According to r²SCAN+rVV10, RbTl5S3 [Cm] has a net moment of 0.00 μB/atom. According to r2SCAN, body-centered cubic elemental sodium has a density of 1.01 g/cm³, an energy above competing phases of 0 meV/atom, a cohesive energy of 1.08 eV/atom and a states at Fermi level of 0.45 per eV per atom. Experimentally, Na (Im-3m) has a density of 0.9712 g/cm³ (bcc, 293 K) and a cohesive energy of 1.12 eV per atom (with the zero-point energy taken out). At the PBE level, tetragonal Bi2OsSb2Br2 [No. 87] shows a volume of 35.3 Å³/atom. According to r2SCAN, cubic Cr4NbHf [No. 216] has a volume of 14.2 Å³/atom. At the r2SCAN level, tetragonal Fe2AcSi2 [No. 139] shows a net moment of 0.00 μB/atom. According to HSE06, Be3HCl5 [C2/m] has a calculated band gap of 7.48 eV. At the r²SCAN+rVV10 level, monoclinic BiBO3 (bismuth orthoborate) [No. 9] shows a net moment of 0.00 μB/atom. According to r²SCAN+rVV10, tetragonal ThGeTe [No. 129] has a density of 8.79 g/cm³, a cohesive energy of 5.42 eV/atom and a states at Fermi level of 0.18 per eV per atom. Experiment gives ThGeTe (tetragonal) a density of 8.97 g/cm³ (powder, X-ray density). According to r²SCAN+rVV10, BiOI [R-3m] has a net moment of 0.00 μB/atom. At the a learned potential, on a structure that the potential relaxed and DFT didn't level, LaSbAs [P4/nmm] shows a volume by a learned potential, on a structure that it relaxed and DFT didn't of 26.78 Å³ per atom, a formation energy by a learned potential, on a structure that it relaxed and DFT didn't of -1.018 eV per atom and an energy above rivals by a learned potential, on a structure that it relaxed and DFT didn't of 155 meV per atom. At the r2SCAN level, cubic KAuF4 (potassium tetrafluoroaurate(III)) [No. 221] shows a density of 3.69 g/cm³ and a cohesive energy of 3.21 eV/atom. Experimentally, KAuF4 (KBrF4 type, I4/mcm) has a density of 5.07 g/cm³ (powder, X-ray density). At the HSE06 level, Na2PdAs2 [Cmcm] shows a calculated least direct gap of 1.05 eV. At the r2SCAN level, trigonal Ra2SiO4 [No. 156] shows a net moment of 0.00 μB/atom. At the r²SCAN+D4 level, monoclinic As4O2S3 [No. 11] shows an energy of formation of -0.54 eV/atom. At the AFQMC on cohesion (with the RPA's size correction) level, tetragonal BaTeO4 (barium tellurate) [No. 88] shows a cohesive energy by AFQMC of 4.47 eV per atom and a share of the cohesive energy that comes from correlation of 50 %. At the HSE06 level, cubic BiAgCs2F6 [No. 225] shows a calculated band gap of 4.31 eV. At the r2SCAN level, rutile chromium(IV) oxide shows a net moment of 0.67 μB/atom. Experiment gives it a saturation moment per atom of 0.67 μB (rutile, magnetization). At the PBE level, CeTe [Pm-3m] shows a density of 7.60 g/cm³, an energy above competing phases of 136 meV/atom, a cohesive energy of 4.64 eV/atom and a states at Fermi level of 4.44 per eV per atom. According to r2SCAN, orthorhombic FeRb5O4 [No. 31] has a net moment of 0.00 μB/atom. At the r²SCAN with spin-orbit coupling level, rhombohedral GeAs2Te4 [No. 166] shows an inversion energy by r2SCAN (negative if inverted) of 0.23 eV. According to an optimally tuned hybrid (PBE-based), Cs3V2O5F4 [P1] has a tuned share of exact exchange at short range of 32.5 % and a spread of the Wannier function that it's tuned on of 2.14 Å². At the PBE level, RbMnSb [P4/nmm] shows a net moment of 0.00 μB/atom. At the r2SCAN level, hexagonal CoV2B6 [No. 191] shows an energy of formation of -0.45 eV/atom. According to r2SCAN, hexagonal VGdC2 [No. 194] has a net moment of 1.74 μB/atom.